crystal, symmetry, case, method, remark, result, experiment
MgBeSn2As4, #82, substitutional Ge impurity at the As site, "the study of a defect (r2SCAN+rVV10, against HSE06's band edges)", -, "E_f(defect) at EF = (EV + EC)/2 for the most favorable chemical potentials 1.12 eV; formation energy of the defect on its preferred site (Fermi level at midgap, most favourable chemical potentials) 1.12 eV", -
ZnBeTe2, #33, -, r2SCAN+rVV10, -, flatness of the crystal's equilibrium form 1.01; Wulff area ratio A_{hkl}/A_total for the dominant form 22 %; mean surface energy of the equilibrium morphology 0.538 J/m2; formation energy E_f of 5 nm NPs -0.376 eV per atom, -
AgP15, #2, substitutional W impurity at the P site, "r2SCAN+rVV10, against HSE06's band edges", -, "donor transition level below the conduction band minimum 1.18 eV; acceptor level position above Ev 0.84 eV; trap depth of the deepest defect level, relative to the nearest band edge 0.80 eV; defect-related photoluminescence (PL) peak energy 0.67 eV; classical barrier for nonradiative carrier capture 0.66 eV", -
holmium oxyfluoride (HoOF), #166, -, DD-r2SCANH, 4f levels left out, excess of the smallest direct bandgap over the fundamental bandgap at the DD-r2SCANH level 0.00 eV, -
NbGaGe, #43, (113)-oriented surface, r²SCAN, -, surface energy γ 1.74 J/m2, -
ZrMnFe, #38, -, r²SCAN, -, V/N 15.6 Å³ per atom, -
Sr2GaN, #63, (130)-oriented surface, r²SCAN, -, surface energy γ 0.53 J/m2, -
PbHo5Te5, C2/m, -, r2SCAN+rVV10, -, formation energy from the elements -1.50 eV per atom, -
4H-germanium, -, -, "derived from HSE06, and from the study of doping limits (r2SCAN, against HSE06's band edges)", -, doping-limit window width 2.78 eV, -
Sr2GaBr, #11, -, HSE06, -, theoretical band gap 0.09 eV, -
monoclinic double perovskite Sr2CaMoO6, -, -, r²SCAN, -, V/N 13.8 Å³ per atom, volume 13.79 Å³/atom (diffraction)
cubic indium oxide, -, Cu interstitial defect, the study of a defect in DD-RSH-CAM (with r2SCAN's lattice and size correction), -, "distance of the deepest charge transition level from the closer band edge, calculated with DD-RSH-CAM 0.59 eV", -
diniobium carbide (Nb2C), #164, -, rev-vdW-DF2, -, formation energy from the elements -0.53 eV per atom, Nb2C (phase not stated): formation enthalpy -45.4 kcal/mol (298 K)
Sc5HfC4, #12, (401)-oriented surface, r²SCAN, -, surface energy γ 1.53 J/m2, -
BaSi2, P4332, (210) surface, r²SCAN, -, surface energy γ 0.72 J/m2, -
ScGe2, Cmcm, -, r²SCAN, -, average energy of a set of vacancies 1.43 eV, -